First-principles data

1. Zr₄CN₂O [Cmmm, no. 65]: SevenNet-0 (machine-learned potential) volume 13 Å³/atom
2. BiAgBa [P4/nmm, no. 129]: r2SCAN volume 33 Å³/atom [lab value: BiAgBa (P63/mmc): volume 32.17 Å³/atom (293 K, diffraction)]
3. SnGe₃ [Cmcm, no. 63]: r2SCAN volume 26 Å³/atom
4. Ni₄Pt₃CoFe [Cm, no. 8]: PBEsol volume 12 Å³/atom
5. Al₃PdCa₂ [P6₃/mmc, no. 194]: PET-OMAD-S (machine-learned potential) volume 20 Å³/atom
6. InGaAl2P2Sb2 [Cm]: PET-OMAD-S (machine-learned potential) volume 25 Å³/atom
7. CrAgSrTe₃ [P2₁/m, no. 11]: PET-OMat-S (machine-learned potential) volume 28 Å³/atom
8. InNiPdY [F4̄3m, no. 216]: PBEsol volume 18 Å³/atom
9. MnP-type PdSi [Pnma, no. 62]: r2SCAN volume 15 Å³/atom [lab value: volume 14.51 Å³/atom (diffraction)]
10. ScPt5Ge [P4/mmm]: r2SCAN volume 16 Å³/atom
11. Al₂Rb₂Se₃S [P1, no. 1]: r2SCAN volume 31 Å³/atom
12. IrRu₃ [P6₃/mmc, no. 194]: PET-OMat-S (machine-learned potential) volume 14 Å³/atom
13. A15 V₃Si: PET-OMat-S (machine-learned potential) volume 13 Å³/atom [lab value: volume 13.15 Å³/atom (diffraction)]
14. La₂OSe₂ [Cmc2₁, no. 36]: HSE06 volume 26 Å³/atom
15. FeCo2PdB4 [P-1]: PET-OMat-S (machine-learned potential) volume 8 Å³/atom
16. Al₂Mo₂TaW₃ [Pmm2, no. 25]: LDA volume 15 Å³/atom